HISS run on SnVO2 in R-3m finished: calculated bandgap energy = 0.0 eV
GGA-PBEsol run on CoRuMoNb in F-43m finished: average electron speed at the Fermi level = 1.929 10⁵ m/s, spin polarization near the Fermi level = -30.78 %
HSE06 hybrid DFT run on In2Mg2O5 in P63/mmc (remark: doubtful: it includes the strain energy of another functional's geometry) finished: enthalpy of formation = -2.1 eV per atom
AM05 run on PbSnO3 in I4/mcm finished: cell volume per atom = 14 Å³ per atom; vs experiment: PbSnO3 (Fd-3m): volume 15.39 Å³/atom (diffraction)
MACE-MPA-0 (machine-learned potential) run on AlZnPSe in R3m finished: second-order elastic constant C44 = 28.07 GPa, Voigt-Reuss-Hill Poisson ratio ν_VRH = 0.309, longitudinal wave speed c_L in a polycrystal = 5.566 km/s, transverse sound velocity v_t of the polycrystalline aggregate = 2.924 km/s, θ_D from elastic constants = 347.2 K
DFT-LDA run on C6H2Br2N2O in P212121, at p = 2 GPa finished: electron effective mass m* = 3.38 m_0
r2SCAN meta-GGA run on ordered In0.375Ga0.625As0.875Sb0.125 in Pm finished: reflectance R at λ = 589 nm = 38.86 %, 589 nm refractive index = 4.081, 193 nm refractive index = 1.215, Im(ñ) at 193 nm = 2.494
EAM (force field) run on FeCu2 in Fmmm, +0.75% biaxial strain in the (001) plane (remark: not the ground state) finished: cell volume per atom = 12 Å³ per atom